DFT results

crystal; symmetry; functional; volume [Å³ per atom]; experimental value
K2Cu(SeO4)2·6H2O; P21/c; r2SCAN+U+rVV10; 10.7; volume 11.11 Å³/atom (170 K, diffraction)
ordered AlAs0.75P0.25; P-43m; DFT-r2SCAN; 22.3; -
SbAsSe3; Pnma; r2SCAN+rVV10; 25.8; -
La-Zn-Tl compound LaZnTl; P63/mmc; DFT-r2SCAN; 26.3; -